| compound | symmetry | system | measured | method | remark | result |
|---|---|---|---|---|---|---|
| Ta6NiRh | Pm-3 | (111) surface, no spin | - | r2SCAN meta-GGA | - | vacuum work function 3.93 eV |
| Mo4RuPd3 | P4mm | - | - | GGA-PBEsol | - | net spin moment 0.00 μB/atom |
| Th2TiN4 | Cmce | - | - | r2SCAN meta-GGA | - | density ρ 9.69 g/cm³; energy relative to the most stable decomposition products -48 meV per atom; cohesive energy (E_coh) 6.95 eV atom⁻¹ |
| SrMg6Al6Ti2O20 | R-3 | - | - | r2SCAN+U | - | cell volume per atom 9.8 Å³/atom |
| OsInGa2 | Pmn21 | - | - | r2SCAN+rVV10 | - | net spin moment 0.00 μB/atom |
| Th2Ni2Bi | P4/mbm | - | - | r2SCAN meta-GGA | - | E_form -0.54 eV atom⁻¹ |
| Ca10CoCr9O38(O2) | P1 | - | - | r2SCAN+U | - | E_form -2.33 eV atom⁻¹ |
| BaZr9C6O6 | C2/m | - | - | r2SCAN meta-GGA | - | calculated VBM–CBM gap 0.00 eV |
| ScCuSi | Pnma | - | - | r2SCAN meta-GGA | - | E_form -0.69 eV atom⁻¹ |
| potassium tetrasilicate (K2Si4O9) | P-421m | - | - | r2SCAN+rVV10 | - | ⟨γ⟩_Wulff 0.22 J/m^2; fractional area of the dominant set of symmetry-equivalent faces on the Wulff polyhedron 94 %; Wulff shape flatness 1 |
| Lu2BiO2 | I4/mmm | (001) surface | - | r2SCAN meta-GGA | on (001), next to Bi and Lu | kinetic barrier to dissociative adsorption of H2 gas with the r2SCAN meta-GGA 0.36 eV; dissociation barrier of adsorbed H2 (r2SCAN) 0.52 eV; DFT-r2SCAN transition-state energy for bond cleavage in H2 0.36 eV |
| Ca15Mg(SeO3)16 | P1 | - | - | r2SCANh | - | net spin moment 0.00 μB/atom |
| MgZn4TeO8 | P43212 | - | - | HSE06 hybrid DFT | - | calculated minimum direct energy gap 3.19 eV; calculated band gap with SOC 3.19 eV; density ρ 5.74 g/cm³; energy relative to the most stable decomposition products 18 meV per atom |
| Zr8Ge8Sb2AsTe5 | Cmm2 | - | - | GGA-PBEsol | - | calculated VBM–CBM gap 0.00 eV |
| SnGe9 | I-4m2 | - | Ge0.9Sn0.1 (alloy, Fd-3m): smallest direct gap = 0.53 eV (film, 59 nm, 82 K, photovoltage spectroscopy) | HSE06 hybrid DFT | - | calculated VBM–CBM gap 0.43 eV |
| BeAl2SiN4 | C2221 | - | - | HSE06 hybrid DFT | - | calculated VBM–CBM gap 5.80 eV |
| NaCd3O4 | Cmmm | (010) facet | - | r2SCAN meta-GGA | - | surface energy per unit area 0.60 J/m^2 |
| CuNi2(PO4)2 | P21/c | - | - | r2SCAN+U+rVV10 | - | net spin moment 0.23 μB/atom |
| strontium nickel niobate (Sr3NiNb2O9) | P-3c1 | - | - | r2SCAN+U | - | net spin moment 0.00 μB/atom |
| Au4Si5O12 | I-4 | - | - | HSE06 hybrid DFT | - | net spin moment 0.00 μB/atom |
| NaLiNi2Ga3 | R3m | - | - | r2SCAN meta-GGA | - | net spin moment 0.00 μB/atom |
| La3ScNi3Pt | Pmm2 | - | - | r2SCAN meta-GGA | - | E_form -0.51 eV atom⁻¹ |
| MgFeV2O8 | P-1 | - | - | r2SCAN+U | - | density ρ 3.62 g/cm³; energy relative to the most stable decomposition products 84 meV per atom |
| kappa-aluminium oxide | - | - | Al2O3 (phase not stated): band gap = 8.85 eV (perpendicular orientation) | r2SCAN meta-GGA | - | calculated VBM–CBM gap 5.99 eV |
| PrBr2Cl | P21/m | (001) facet | - | r2SCAN+rVV10 | 4f levels left out | semilocal electron affinity χ = E_vac − E_C 3.62 eV; ionisation energy I at the semilocal level 7.61 eV |
| Mg4CdS5 | I4/m | (310) facet, against: water | - | r2SCAN+rVV10 | - | ionisation energy I at the semilocal level 5.46 eV; semilocal electron affinity χ = E_vac − E_C 2.86 eV |
| BiInTeO6 | P312 | - | - | r2SCAN meta-GGA | - | G 55 GPa; Young's modulus (Y) 145 GPa |
| Cd5(SH)S4Cl | Pmn21 | - | - | HSE06 hybrid DFT | - | calculated VBM–CBM gap 2.49 eV |
| K3TeF | Pm-3m | - | - | r2SCAN+rVV10 | - | net spin moment 0.00 μB/atom |
| Ba4InAs3Te | Pbam | - | - | HSE06 hybrid DFT | - | calculated VBM–CBM gap 1.38 eV |
| CaCd2Si2I6F8 | P-3 | - | - | r2SCAN meta-GGA | - | cell volume per atom 30.3 Å³/atom |
| (H3O)2(N2O4)(NO3)2 | P-1 | - | - | r2SCAN+rVV10 | - | net spin moment 0.00 μB/atom |